Simulation summary

Within the study of doping limits (r2SCAN, against HSE06's band edges), Cu2In2TeS3 [C2] is found to have an n-type pinning energy below the CBM of -0.13 eV and a lowest Fermi level attainable by p-type doping, referenced to the VBM of -0.13 eV.
Experimentally, KNbO3 (Amm2) has a density of 4630 kg/m³, or 4.63 g/cm³ (single crystal). orthorhombic KNbO3 was studied in r2SCAN, where its density ρ equals 4.59 g/cm3, its signed distance to the hull of all other phases (positive above) equals -65 meV atom⁻¹ and its energy of cohesion equals 5.94 eV/atom.
LaWN3 [R3c] was studied in r2SCAN, where its magnetic moment per atom equals 0.00 μB per atom.
When Tl3Al13S21 (Cm) is measured, the volume is 22.85 Å³/atom (295 K, diffraction). Within HSE06, Tl3Al13S21 [Cm] is found to have an atomic volume of 23.6 Å³ per atom.
Within r2SCAN, Ag2GeSeS2 [Cmc2_1] is found to have a density ρ of 5.07 g/cm3, a signed distance to the hull of all other phases (positive above) of 7 meV atom⁻¹ and an energy of cohesion of 3.28 eV/atom.
When Mo3Si (Pm-3n) is measured, the Debye temperature is 450 K. A15 Mo3Si [Pm-3n] was studied in r2SCAN, from the elastic constants, where its longitudinal sound velocity v_l (polycrystalline average) equals 7.09 km/s, its v_t (polycrystal) equals 3.94 km/s and its θ_D from the elastic constants C_ij equals 534 K.
YPd2P2 [I4/mmm] was studied in LDA, where its magnetic moment per atom equals 0.00 μB per atom.
BiSc4Te3 [I4/mmm] was studied in PBEsol, where its bulk modulus K equals 69 GPa.
La3B2N4 [Immm] was studied in r2SCAN+rVV10, where its atomic volume equals 14.1 Å³ per atom.
BaCaGe [Pnma] was studied in py-sc-fermi, on r2SCAN's energies with HSE06's band edges, where its log10 of the free electron concentration in cm⁻³ at 300 K equals 20.1, its Fermi level position below the conduction band minimum at 300 K equals -0.25 eV and its base-10 logarithm of the donor concentration in solid solution (atoms/cm³) equals 20.1.
Within r2SCAN+U, scaled to measurement, CaAl2O4 [P2_1/m] is found to have a r²SCAN+U emission energy E_em of Mn²⁺ of 1.81 eV.
Within r2SCAN, the (001) surface of La4Mg [I4/mmm] is found to have a vacuum work function of 2.73 eV.
When GeO2 (amorphous, vitreous) is measured, the shear modulus is 18.1 GPa (298 K) and the Young's modulus is 43.3 GPa (298 K). α-quartz GeO2 [P3_121] was studied in r2SCAN, where its rigidity modulus equals 27 GPa and its Young modulus equals 67 GPa.
Within RPBE, the (0001) surface of D019 WCo3 [P63/mmc] is found to have a DFT-RPBE adsorption energy E_ads of H of -0.589 eV.
Within HSE06, Sr32V7MoN32 [P1] is found to have a calculated bandgap energy of 0.50 eV.
The (0001) surface of Ca3Ni6SiB2 [R-3m] was studied in RPBE, where its DFT-RPBE adsorption energy E_ads of H equals -0.25 eV.
HfIrZn [Pnma] (elements: metals) was studied in r2SCAN, where its lowest E_f (antisite pair) equals 1.40 eV.
Within RPBE, the (10-10) surface of Zr5Pb3Sn [P6_3/mcm] (remark: on (10−10), nearest to Zr) is found to have an E_a(H2(g) dissociative adsorption, RPBE) of 0.06 eV.
Within r2SCAN, CuZn2AlS4 [I-42m] is found to have an atomic volume of 19.0 Å³ per atom.
Within r2SCAN+rVV10, CdSb2 [P-3m1] is found to have a Wulff shape flatness of 1, a Wulff area fraction of the main facet family of 40 %, an average surface energy γ_avg of the Wulff particle of 0.46 J m⁻² and a 5 nm particle formation energy of 0.156 eV/atom.
Within r2SCAN, Fe5Ni4 [I4/mmm] is found to have a rigidity modulus of 72 GPa and a Young modulus of 193 GPa.
double perovskite Cs2NaYBr6 was studied in DD-r2SCANH with spin-orbit coupling, where its DD-r2SCANH minimum direct gap minus fundamental gap equals 0.00 eV.
Ba7Cu24CoO32 [Fmm2] was studied in r2SCAN+U, where its density ρ equals 5.42 g/cm3 and its signed distance to the hull of all other phases (positive above) equals 46 meV atom⁻¹.
Ge2Te [Cmcm] was studied in rVV10, where its magnetic moment per atom equals 0.00 μB per atom.